r²SCAN predicts that SrCaPb2S4 (P2_1/m) has a density of 5.34 g/cm³, an energy above competing phases of 16 meV/atom and a cohesive energy of 4.22 eV/atom.

r²SCAN+rVV10 gives Na5In2S2 (Cmcm) a share of sunlight that a flat surface absorbs of 49 %, a plasmonic quality −ε1/ε2 at 633 nm of 0.49, a reflectance at 633 nm of 56 %, a transmittance of daylight through a film 10 nm thick of 60 %, a contrast of the reflectance between polarisations at 633 nm of 41 points and a ratio of the second-greatest to the greatest of the three principal plasma energies of 0.95.

r²SCAN+rVV10 predicts that TlCaF3 (C2/m) has a volume of 17.1 Å³ per atom.

r²SCAN+rVV10 gives Ag2PtBr6 (P312) a volume of 26.6 Å³ per atom.

r²SCAN gives Heusler ScPd2Al (Fm-3m) a phonon-limited resistivity at 300 K along the best direction in r2SCAN of 19.68 μΩ cm.

HSE06 predicts that CdSiO3 (R-3) has a calculated band gap of 4.19 eV. When CdSiO3 (P21/c) is measured, the band gap is 5.1 eV (powder, 10 K, synchrotron UV-VUV luminescence excitation edge).

r²SCAN+rVV10 gives K2AgVS4 (Fddd) a net magnetic moment of 0.00 μB per atom.

r²SCAN predicts that PbThO3 (P4/mmm) has a largest atomic moment of 0.79 μB, a magnetisation of 0.14 T and a size of the spin polarisation at Fermi level of 62 %.